When MnS (P63mc) is calculated with r2SCAN meta-GGA (remark: not the ground state), the net magnetic moment μ is 2.5 μB/atom.

When rhombohedral Pb2GaNiO6 (#146) is calculated with PBEsol+SOC, the net magnetic moment μ is 0.2 μB/atom.

When rhombohedral AlCo2Fe2 (#166) is calculated with r2SCAN meta-GGA, the net magnetic moment μ is 1.7 μB/atom.

When tetragonal Au6CeSi2 (#123) is calculated with r2SCAN meta-GGA, the net magnetic moment μ is 0.1 μB/atom.

When cubic VCo (#221) (-1% uniaxial strain along [110]) is calculated with OFR2, the net magnetic moment μ is 1.0 μB/atom.

When MnFe2MgN (P4/mmm) (-1% biaxial strain in the (001) plane) is calculated with HSE06 hybrid DFT, the net magnetic moment μ is 1.6 μB/atom.

When PuGe2 (C2/c) (+1.5% uniaxial strain along [001]) is calculated with GGA-PBEsol, the net magnetic moment μ is 0.0 μB/atom.

When Heusler TiCo2Al (Fm-3m) (+3% uniaxial strain along [001]) is calculated with HSE06 hybrid DFT (remark: doubtful), the net magnetic moment μ is 0.2 μB/atom. Experimentally, unstrained TiCo2Al (Fm-3m) has a saturation moment per atom of 0.185 μB.

We ran r2SCAN+rVV10 on cubic AlCr (#227) and found that its net magnetic moment μ is 0.0 μB/atom.

We ran SOGGA on rhombohedral Fe6ScGe4 (#166) (spins parallel) and found that its net magnetic moment μ is 0.9 μB/atom.

We ran WC on cubic Ni (#229) and found that its net magnetic moment μ is 0.5 μB/atom. In the lab, Ni (bcc, Im-3m) shows a saturation moment per atom of 0.52 μB (film, grown on GaAs(100), thickness up to 3.5 nm).

We ran PBEsol+SOC on tetragonal FeY2O4 (#139) and found that its net magnetic moment μ is 0.4 μB/atom.

When tetragonal SnVO4 (#109) (spins up-down-up-down) is calculated with DFT-LDA, the net magnetic moment μ is 0.0 μB/atom.

We ran GGA-PBEsol on tetragonal MnMgSe2 (#123) (at 5 GPa) (remark: not the ground state) and found that its net magnetic moment μ is 1.1 μB/atom.

When tetragonal Pb4MnS2Te3 (#107) is calculated with GGA-PBEsol, the net magnetic moment μ is 0.5 μB/atom.

When tetragonal NiLiNaCsO2 (#119) is calculated with PBEsol+SOC, the net magnetic moment μ is 0.2 μB/atom.

When NiRhPdGa (F-43m) is calculated with LDA (VWN), the net magnetic moment μ is 0.2 μB/atom.

We ran GGA-PBEsol on CuAu-I-type PdMn (remark: not the ground state) and found that its net magnetic moment μ is 2.2 μB/atom.

When tetragonal GaNi2Co (#123) is calculated with optB88-vdW+SOC, the net magnetic moment μ is 0.4 μB/atom.

We ran DFT-LDA on tetragonal FeNi3 (#139) (on the lattice of Ni3Sn) and found that its net magnetic moment μ is 1.2 μB/atom. In the lab, unstrained FeNi3 (Cu3Au type, Pm-3m) shows a saturation moment per atom of 1.2 μB (0 K, ordered state).

We ran HSEsol on a two-dimensional (2D) nanosheet of TiCl3 and found that its net magnetic moment μ is 0.2 μB/atom.

When cubic Ru8Mn4SbAs3 (#221) is calculated with BEEF-vdW, the net magnetic moment μ is 1.0 μB/atom.

We ran GGA-PBEsol on orthorhombic Tl6Co5Mn (#65) (+2% biaxial strain in the (001) plane) and found that its net magnetic moment μ is 0.6 μB/atom.

When cubic ZnPd2Mn (#225) is calculated with r2SCAN meta-GGA, the net magnetic moment μ is 1.1 μB/atom.

When trigonal NiGeS3 (#162) is calculated with PBEsol+SOC, the net magnetic moment μ is 0.1 μB/atom.

We ran r2SCAN+rVV10 on tetragonal In4Fe3Mn (#123) (remark: doubtful: it relaxed to a cell whose proportions differ from the given one's by over 8%) and found that its net magnetic moment μ is 1.5 μB/atom.

We ran DFT-LDA on orthorhombic CoFeCrYC (#47) and found that its net magnetic moment μ is 0.3 μB/atom.

We ran r2SCAN meta-GGA on trigonal Ru2ScBa3O9 (#164) and found that its net magnetic moment μ is 0.0 μB/atom.

When orthorhombic TiMnAgS4 (#74) (-3% biaxial strain in the (001) plane) is calculated with r2SCAN meta-GGA, the net magnetic moment μ is 0.0 μB/atom.

When Mn3AsCl2Br (Pm) (-1.5% biaxial strain in the (010) plane, other dimensions held) is calculated with HSE06 hybrid DFT, the net magnetic moment μ is 2.1 μB/atom.

We ran r2SCAN meta-GGA on cubic CrAs2 (#205) and found that its net magnetic moment μ is 1.0 μB/atom.

We ran GGA-PBEsol on orthorhombic PbCo3 (#63) and found that its net magnetic moment μ is 0.9 μB/atom.